DFT results

At the r2SCAN meta-GGA level, Hf2TiGeC4 (P3m1) (in the Hf2TiSiC4 lattice) shows a calculated band gap of 1.10 eV.
At the WC level, HfTiMoPt (P4mm) shows a calculated band gap of 0.00 eV.
According to HSE06 hybrid DFT, Zr2Si3C5 (Imm2) (on the lattice of Ti2Si3C5) has a calculated band gap of 1.14 eV.
According to DD-r²SCANH, Mg2Al2S3Te2 (P-3m1) has a calculated band gap of 3.50 eV.
At the HSE06 hybrid DFT level, MgCd3Zn3S7 (R3m) shows a calculated band gap of 2.59 eV.
According to DD-RSH-CAM, BeO (I4/m) has a calculated band gap of 10.81 eV. Experiment gives BeO (P63mc) a band gap of 10.6 eV.
According to HSEsol+SOC, ordered Mg0.5Zn0.5Te (I-42d) has a calculated band gap of 2.43 eV.
According to revPBE0, Cd4Mg3Se2Te5 (R3m) (in the Hg4Mg3Se2Te5 lattice) has a calculated band gap of 2.17 eV.
According to GW (G0W0 from HSE06), Y2WN4 (Fddd) has a calculated band gap of 2.33 eV.
At the HSE06 hybrid DFT level, RuAl2 (Fm-3m) shows a calculated band gap of 0.00 eV. Experiment gives RuAl2 (Fddd) a band gap of 0.3 eV (polycrystal, 95% dense, Arrhenius fit of resistivity above 500 K).
According to r²SCAN+rVV10, SnSTe (P-3m1) has a calculated band gap of 0.00 eV.
According to HISS, Ca2Au3Si (R-3m) has a calculated band gap of 0.00 eV.